Calculated properties

With HSE06@PBE, we obtain for InAlN₂ in P6̄m2, hexagonal (under 16 GPa) a calculated energy gap of 2.08 eV. When Al0.5In0.5N (alloy, wurtzite, P63mc) is measured, the optical gap is 2.56 eV (film, sputtered on sapphire, degenerate n-type 10^20-10^21 cm-3, Burstein-Moss shifted).

Calculations on a two-dimensional structure of TeMoO₆ (keeping the WMoO₆ lattice) with GGA-PBEsol (remark: doubtful) yield an ionization potential of 8.05 eV.

Calculations on Hf2TiSe6 in Immm with r²SCAN yield a net spin moment of 0.07 μB per atom.

Calculations on GeC in P63/mmc (started as P63/mmc) with rev-vdW-DF2 yield a calculated lowest direct bandgap of 1.318 eV.

With GGA-PBE, we obtain for Li₂Fe₃TeO₈ in P6₃mc, hexagonal (+3% biaxial strain parallel to (0001)) a near-Fermi-level density of states (DOS, window half-width ≈ 0.4 eV) of 0.469 states/eV per atom, an electron spin polarization in an energy window around E_F of -45.86 %, a largest local magnetic moment (spin contribution) of 3.894 μ_B, a strain-induced change in total energy of 10.01 meV per atom and an average in-plane stress (tensile positive) of 5.420 GPa.

With MACE-MPA-0 (machine-learned potential), we obtain for a two-dimensional structure of TaInPCl (in-plane strain: -1.5%, biaxial) (remark: without LO-TO splitting) a highest-frequency Γ mode without LO–TO splitting of 290 cm-1.

Calculations on a two-dimensional structure of Mo₃SSe₃Te₂ (in-plane strain: -0.5%, biaxial) with GGA-PBEsol yield a calculated lowest direct bandgap of 1.483 eV.

With DFT-LDA, we obtain for Pt₂SSe₂Te in P3m1, trigonal an average volume per atom of 20.1 Å3/atom.

With GGA-PBE, we obtain for Cs₃Na₂Cl₅ in P4/mmm, tetragonal an effective mass of electrons of 0.44 mₑ.

With MACE-MPA-0 (machine-learned potential), we obtain for Ti₄AlN₅ in C2/m, monoclinic an average volume per atom of 9.4 Å3/atom.

With rev-vdW-DF2, we obtain for CdSn₂GeO₄ in Cm, monoclinic a ⟨d_NN⟩ (Cd site, 4-fold coordination) of 2.336 Å.

With HSE06@PBE, we obtain for ZrSn₃S₈ in R3̄m, rhombohedral (-0.75% biaxial strain parallel to (0001)) a calculated lowest direct bandgap of 1.552 eV.

With MACE-MPA-0 (machine-learned potential), we obtain for Sn₂ZrSiO₆ in Amm2, orthorhombic an average volume per atom of 14.3 Å3/atom.

With GGA-PBE, we obtain for Mg₂CdZnO₄ in P4/mmm, tetragonal (+2% biaxial strain parallel to (110)) an average volume per atom of 11.4 Å3/atom.

With WC, we obtain for MoAsF in R3m, rhombohedral (+0.75% [11̄00] uniaxial strain) a calculated energy gap of 1.02 eV.

With GGA-PBE, we obtain for hexagonal CdS (-0.8% biaxial strain parallel to (0001)) (remark: doubtful) an ε_s of 9.8. Experimentally, unstrained CdS (P63mc) has a static permittivity of 9.02 (300 K, for shear acoustic mode).

Calculations on CaZn2Sb2 in P-3m1 with PET-MAD-S 1.6 (machine-learned potential) yield an average volume per atom of 25.5 Å3/atom. In experiments on CaZn2Sb2 (P-3m1), the volume is 25.50 Å³/atom (diffraction).

Calculations on PbHfS₃ in Pnma, orthorhombic with GGA-PBE yield a lattice parameter a of 9.307 Å, a lattice parameter b of 3.788 Å, a cell parameter along the c axis of 14.18 Å, a volumetric mass density of 6.402 g/cm3, a mean nearest-neighbor separation of 2.581 Å and a minimum first-shell distance around S of 2.514 Å. When it is measured, a = 8.988, b = 3.739, c = 13.924 Å (diffraction, on the paper's own axes) and the density is 6.84 g/cm³ (orthorhombic, X-ray density).

With MACE-MPA-0 (machine-learned potential), we obtain for Mg₅S₄Se in R3m, rhombohedral a formation energy of -1.38 eV atom⁻¹.

Calculations on CrSSe in P3m1, trigonal (-4.5% biaxial strain parallel to (0001)) with rev-vdW-DF2 yield an out-of-plane strain ε_⊥ for the (0001) orientation of 5.554 %.

Calculations on GeSc2Sb2Te7 in P3m1 with DFT-LDA yield a reciprocal of the direction-averaged inverse hole effective mass of 0.280 mₑ.

With RPBE, we obtain for Ge₃Si in P3̄m1, trigonal (+0.8% [0001] uniaxial strain) a strain-induced change in total energy of 0.657 meV per atom and a tension-positive uniaxial stress of 1.074 GPa.

Calculations on WSeTe in Cm, monoclinic (-0.8% biaxial strain parallel to (001)) with rVV10 yield a lattice parameter a of 28.07 Å, a lattice parameter b of 3.444 Å, a cell parameter along the c axis of 6.019 Å, a volumetric mass density of 9.103 g/cm3, a mean nearest-neighbor separation of 2.637 Å and a minimum first-shell distance around Te of 2.741 Å.

With GGA-PBEsol, we obtain for Y₂Se₂HI in Pmm2, orthorhombic (+3% biaxial strain parallel to (010)) an average volume per atom of 24.5 Å3/atom.